Calculated properties

crystal & space group & case & theory & remark & mean atomic volume [Å^3/atom] & expt. \\
\hline
LaRuIrGa2 & I-4m2 & - & r²SCAN+SOC & - & 19 & - \\
CdZn3Se4 & P-4m2 & -1.5% biaxial strain in the (110) plane & CHGNet 0.3.0 (machine-learned potential) & - & 25 & - \\
intermetallic TiIr & Pm3̄m & - & AM05 & - & 15 & TiIr (P4/mmm): volume = 15.21 Å³/atom (diffraction) \\
CaF2-type nickel disilicide & - & +0.75% biaxial strain in the (110) plane & PBEsol & - & 13 & unstrained NiSi2 (Fm-3m): volume = 13.17 Å³/atom (diffraction) \\
AlBP₂ & R3m & at 3 GPa & PBEsol & - & 15 & - \\
intermetallic CaScCu₂Pb₂ & P3̄m1 & +1.5% biaxial strain in the (0001) plane & r²SCAN+SOC & - & 22 & - \\
intermetallic MgLaAgIn & F4̄3m & - & r2SCAN & - & 25 & - \\
intermetallic Mg₂Pd₂Al & Immm & +1.5% uniaxial strain along [001] & EAM (force field) & doubtful: it relaxed to a cell whose proportions differ from the given one's by over 8% & 19 & - \\
MgLaScCd & F-43m & +1% uniaxial strain along [100] & PBEsol & - & 26 & - \\
intermetallic SrCoGa & P4/nmm & - & HISS & - & 23 & - \\
BaHfIrAl & F-43m & - & HSE03 & - & 20 & - \\
ZnAlCl₄ (zinc aluminum chloride) & P1̄ & - & HSE06+D3(BJ) & - & 26 & - \\
AlCdSbS & R3m & - & HISS & - & 27 & - \\
intermetallic HfRuCoAl & F4̄3m & - & HSE06 & - & 14 & - \\
Pb2CdS3 & Immm & - & rVV10+SOC & - & 25 & - \\
intermetallic MgTiNi₄ & F4̄3m & - & LDA & - & 12 & - \\